How well do first-principles methods describe Bi4GeTe7 (P-3m1)?

Debye temperature. Calculations give 170 K with r2SCAN+rVV10. Experiment gives 135.7 K (polycrystal, calorimetric, low-temperature heat capacity).

Electron mass. Calculations give 0.111 m_e with rev-vdW-DF2, 0.105 m_e with LDA (VWN), 0.106 m_e with LDA, 0.132 m_e with r2SCAN, 0.111 m_e with AM05, 0.114 m_e with vdW-DF-cx, 0.3 m_e with r2SCAN+rVV10 and 0.112 m_e with PBE. Measurements give 0.27 m_e (298 K, conductivity mass, strongly degenerate n-type, plasma-edge reflectivity).

Formation energy. Calculations give -0.187 eV/atom with LDA, -0.219 eV/atom with revTPSS, -0.213 eV/atom with OFR2, -0.219 eV/atom with HSE06, -0.16 eV/atom with r2SCAN+rVV10, corrected for spin-orbit coupling, -0.207 eV/atom with BEEF-vdW, -0.225 eV/atom with HSE06+D3, -0.211 eV/atom with PBE, -0.212 eV/atom with revPBE+D3, -0.224 eV/atom with r2SCAN, -0.133 eV/atom with SCAN, -0.151 eV/atom with r2SCAN, corrected for spin-orbit coupling, -0.199 eV/atom with PBEsol and -0.217 eV/atom with PBE0. Measurements give -191 kJ/mol, or -0.165 eV/atom (formation enthalpy, quantitative DTA) and -231.7 kJ/mol, or -0.2001 eV/atom (formation enthalpy, powder, 298 K, EMF of concentration cells).

Lattice constant c. Calculations give 23.52 Å with HSE06+D3, 24.17 Å with HSEsol, 23.8 Å with vdW-DF-cx, 25.28 Å with HSE06, 24.11 Å with AM05, 24.23 Å with OFR2, 25.08 Å with r2SCAN, 24.44 Å with SCAN, 23.68 Å with PBEsol, 25.33 Å with PBE0, 24.32 Å with optB88-vdW, 23.37 Å with LDA, 24.92 Å with PBE and 25.15 Å with BEEF-vdW. Measurements give 23.925 Å (hexagonal).

Lattice constant a. Calculations give 4.389 Å with rev-vdW-DF2, 4.311 Å with LDA, 4.359 Å with r2SCAN+D3, 4.356 Å with HSE06, 4.36 Å with r2SCAN+rVV10, 4.418 Å with optB88-vdW, 4.383 Å with r2SCAN, 4.41 Å with PBE, 4.34 Å with OFR2, 4.35 Å with PBE+D3, 4.284 Å with HSE06+D3, 4.341 Å with PBEsol, 4.459 Å with rVV10 and 4.36 Å with PBE0. Measurements give 4.353 Å (300 K, powder XRD), 4.36 Å (powder XRD), 4.356 Å (powder X-ray diffraction) and 4.348 Å.

Band gap. Calculations give 0.62 eV with r2SCAN, 0.95 eV with HSE06, 0.62 eV with GW (G0W0 from PBE), 0.35 eV with PBEsol, 0.00 eV with HSE06 with spin-orbit coupling, 0.43 eV with PBE, 0.36 eV with LDA (VWN), 0.46 eV with revPBE, 0.99 eV with GW (G0W0 from r2SCAN), 0.34 eV with LDA, 0.68 eV with LAK, 0.78 eV with GW (G0W0 from PBEsol), 0.00 eV with r2SCAN with spin-orbit coupling, on the r2SCAN+rVV10 structure and 0.39 eV with rVV10. In the lab it is 0.21 eV (powder, temperature dependence of resistivity in the intrinsic region), 0.22 eV (0 K, intrinsic conductivity against temperature) and 0.17 eV (layered, alternating Bi2Te3 quintuple and GeBi2Te4 septuple layers, PbBi4Te7 type, single crystal, 23 K, ARPES).